Simulation summary

crystal; space group; case; method; shear modulus μ [GPa]; E [GPa]; observed
Sn2Ba3; P43212, tetragonal; -; r²SCAN; 16; 41; -
L12 Pd3V; -; -; r²SCAN; 82; 214; Pd3V (I4/mmm): shear modulus 75.5 GPa (ultrasonic sound velocities at 10 MHz)
BeCd4S5; I-4, tetragonal; -; r2SCAN+rVV10; 22; 60; -
CaMg4O10As2; P-1, triclinic; spin polarisation off; r2SCAN+U; 34.8; 87.9; -
Ga2Pd3Sr; P6/mmm, hexagonal; -; r²SCAN; 53; 137; -
CdMg2S3; Fdd2, orthorhombic; -; r2SCAN+rVV10; 19; 52; -
Pd5BaP3; Cmcm, orthorhombic; -; r²SCAN; 44; 117; -
weberite-type TaY3O7; C2221, orthorhombic; -; r2SCAN+rVV10; 88; 221; -
C12A7 electride (Al7Ca6O16); -; -; r²SCAN; 54; 138; -
V5Si3; I4/mcm, tetragonal; -; r²SCAN; 130; 323; shear modulus 101 GPa, Young's modulus 257 GPa (D8m)
Mn2MgSb2; P-3m1, trigonal; -; r²SCAN; 20; 54; -
rhombohedral LaOF; R-3m; -; r²SCAN; 54; 140; -